1. wurtzite GaP (space group P63mc), Cd substituting for Ga, under -0.75% of biaxial strain in the (0001) plane, 1 in 18: r²SCAN+D4 calculated max. energy gap near EF 1.583 eV, calculated occupied-unoccupied gap 0.000 eV [experimental value: GaP (wurtzite, P63mc): band gap = 2.13 eV (nanostructure, 4 K)]
2. K4MnZnTe4 (space group I222): BLYP largest on-site spin moment 4.162 μB
3. MgCdZn2O4 (space group P3m1), (11-20) surface, 6.6 Å film: PBE+D3 conduction band minimum below the vacuum level 4.0 eV
4. WMoSi4 (space group Cmmm), (010) surface, 15.7 Å film: optB88-vdW density of electronic states g(E) within roughly 0.2 eV on either side of the Fermi level 0.281 states/eV per atom
5. Ge₂MnTe₄ (space group #160), two-dimensional crystal, 2 monolayers: LDA (remark: doubtful) E_vac − EF 4.9 eV
6. α-quartz BeF2 (space group P3121), (0001) surface, 8.7 Å film: PBE conduction band minimum below the vacuum level 2.0 eV
7. (001)-oriented AgTi₂ surface (space group #139), 17.8 Å thick layer: PET-OMat-S (machine-learned potential) surface energy per unit area 2.5 J/m2
8. bixbyite yttrium oxide, neutral H interstitial, 40-atom supercell, Y-rich conditions: PBEsol ΔEf 2.1 eV
9. MoWTiC₂ (space group #160), neutral H interstitial, 35-atom cell, μi = μi(pure element): r2SCAN ΔEf -0.4 eV
10. Zr2Rh (space group I4/mcm), Fe substituting for Rh, 1 in 8: PET-OMat-S (machine-learned potential) substitutional energy 1.2 eV
11. PtVSi, thin film exposing the (110) face, approximately 8 Å thick, indexed in the unit cell of the ordered structure: RPBE E_vac − EF 4.4 eV
12. HfVS4 (space group P2/m), sheet, 2 layers: PBE+D3(BJ) density of electronic states g(E) within roughly 0.2 eV on either side of the Fermi level 0.458 states/eV per atom, spin polarization P close to the Fermi level 91.49 %, largest on-site spin moment 1.022 μB
13. B2AlAsSb2 (space group P3m1), Bi substituting for Sb (4-fold site), 1 in 8: PBE+D3 (remark: doubtful: it includes the strain energy of another functional's geometry) substitutional energy 0.8 eV
14. HfZr2In3C6 (space group Pm): MS2 density of electronic states g(E) within roughly 0.4 eV on either side of the Fermi level 0.421 states/eV per atom
15. (010)-oriented AgAuNi₂ surface (space group #12), 8.3 Å thick layer: LDA net spin moment 0.2 Bohr magnetons per atom
16. (100)-oriented Ti₂CN surface (space group #59), 9.0 Å thick layer: PBE (remark: doubtful: it includes the strain energy of another functional's geometry) surface energy per unit area 3.2 J/m2
17. BiRuO3 (space group R3c), neutral Ru vacancy, 30-atom cell, from the pure elements: PET-OMAD-S (machine-learned potential) ΔEf -0.7 eV
18. r-boron nitride (space group #160): r²SCAN+rVV10 calculated bandgap 4.6 eV [experimental value: optical gap = 5.95 eV (3-layer polytype, 8 K, micro-photoluminescence)]
19. ordered Ga₀.₅Al₀.₅N (space group #156), neutral vacant Al site, simulation box of 36 atoms: PW91 net μ_spin per cell 3 μB, largest on-site spin moment 0.672 μB
20. SnSi₂O₆ (space group #5), In atom occupying a Sn lattice site, substitution level 1/4: r2SCAN (remark: doubtful: it includes the strain energy of another functional's geometry) substitutional energy 2.5 eV
21. BiSb₃Te₆ (space group #8), two-dimensional crystal, 2 monolayers: PBE+D3(BJ) mean nearest-neighbour (NN) spacing 3.027 Å, height difference Δz between the highest and lowest atoms 17.52 Å, mean interlayer distance 10.07 Å
22. ZnN₂O₆ (space group #205), Al atom occupying a Zn lattice site, substitution level 1/4: revPBE net μ_spin per cell 1 μB, largest on-site spin moment 0.046 μB
23. (10-10)-oriented 2H-zinc selenide surface, 3.5 Å thick layer: HSE06@PBE conduction band minimum below the vacuum level 3.3 eV [experimental value: ZnSe (cubic, F-43m): electron affinity = 4.09 eV]
24. Cd3S2Te (space group P3m1), neutral Cd vacancy (next to 1 S and 3 Te), under -3% of biaxial strain in the (0001) plane (on the ordered crystal's own axes), 24-atom cell, from the pure elements: LDA ΔEf 1.1 eV
25. cubic cobalt diselenide (space group #205): PBEsol net spin moment 0.2 Bohr magnetons per atom
26. orthorhombic antimony selenide: PBE0@PBE calculated bandgap 1.9 eV [experimental value: band gap = 1.2 eV (orthorhombic, 0 K, approximate)]
27. MgGeN2 (space group P3m1), under +1.6% of biaxial strain in the (0001) plane (on the ordered crystal's own axes): PBEsol cell length a 3.260 Å, unit-cell edge length c 5.328 Å
28. NbTaLiNaO₆ (space group #146): PBE hole effective mass (harmonic mean over directions) 2.734 m_0, energy relative to the composition-weighted average of NaLiNb₂O₆ and NaLiTa₂O₆ in their R3 forms 2.529 meV/atom
29. ordered In₀.₅Al₀.₅N (space group #156), Cd atom occupying an Al lattice site (site 1 of 3), substitution level 1/9: PBE (remark: doubtful) net μ_spin per cell 0.242 μB, largest on-site spin moment 0.016 μB
30. HfMoSi (space group Pnma), (010) surface, 6.9 Å film: PBE E_vac − EF 4.0 eV
31. CdZn4S5 (space group I-4m2), (100) surface, 3.9 Å film: LDA (remark: doubtful: it includes the strain energy of another functional's geometry) surface energy per unit area 0.6 J/m2
32. AlN (space group F-43m), (110) surface, 18.6 Å film: PBE (remark: doubtful: it includes the strain energy of another functional's geometry) surface energy per unit area 2.3 J/m2